Simulation summary

Calculations on NaLiNb2S6 in R32 with LDA (remark: doubtful) yield an average DOS within approximately ±0.2 eV of the Fermi level of 0.130 states/eV per atom.

With LAK, we obtain for NbBiBa₂O₆ in P4/mmm (on the lattice of Sr2BiNbO6) an average DOS within approximately ±0.2 eV of the Fermi level of 0.123 states/eV per atom.

Calculations on a 2D sheet of VO₂ with PBE yield an average DOS within approximately ±0.2 eV of the Fermi level of 0.468 states/eV per atom, a spin polarization P close to the Fermi level of -68.23 % and a largest single-site spin moment (m_max) of 0.482 Bohr magnetons.

With optB86b-vdW, we obtain for ZrTi3Si4 in Pm an average DOS within approximately ±0.2 eV of the Fermi level of 0.321 states/eV per atom.

With LDA, we obtain for PbHgMn₄ in P-6m2 (+2.4% biaxial strain in the (10-10) plane) an average DOS within approximately ±0.2 eV of the Fermi level of 1.004 states/eV per atom, a spin polarization P close to the Fermi level of 17.26 % and a largest single-site spin moment (m_max) of 3.249 Bohr magnetons.

With PW91, we obtain for a 2D sheet of SnVS₂Se₂ an average DOS within approximately ±0.2 eV of the Fermi level of 0.517 states/eV per atom, a spin polarization P close to the Fermi level of 64.95 % and a largest single-site spin moment (m_max) of 1.200 Bohr magnetons.

With RPBE, we obtain for Ge₄As₂BrI in Cm (remark: doubtful) an average DOS within approximately ±0.2 eV of the Fermi level of 0.044 states/eV per atom.

With PBEsol, we obtain for In₂NSb in Cm (-3.6% uniaxial strain along [100], other dimensions held) an average DOS within approximately ±0.2 eV of the Fermi level of 0.164 states/eV per atom, a strain energy of 12.15 meV atom⁻¹ and a uniaxial normal stress (compression negative) of -4.416 GPa.

With WC, we obtain for CrTi₂C₂N in I4mm an average DOS within approximately ±0.2 eV of the Fermi level of 0.485 states/eV per atom, a spin polarization P close to the Fermi level of 28.84 % and a largest single-site spin moment (m_max) of 1.498 Bohr magnetons.

With PBE, we obtain for NiSi in F-43m an average DOS within approximately ±0.2 eV of the Fermi level of 0.492 states/eV per atom, a mean carrier speed at the Fermi energy of 8.316 10⁵ m/s and an E − E(P213) of 641.4 meV atom⁻¹.

With MS2, we obtain for cubic SrRuO3 in Pm-3m an average DOS within approximately ±0.2 eV of the Fermi level of 0.235 states/eV per atom, a spin polarization P close to the Fermi level of -73.24 % and a largest single-site spin moment (m_max) of 1.364 Bohr magnetons. Experimentally, SrRuO3 (Pnma) has an ordered moment of 1.4 μB (for Ru, at a low temperature, by neutron diffraction, on a powder).

Calculations on PdCoSbAs in Pmm2 (+2.4% biaxial strain in the (001) plane) with LAK (remark: doubtful: the k-mesh, or the interpolation on it, may be too coarse) yield an average DOS within approximately ±0.2 eV of the Fermi level of 0.551 states/eV per atom.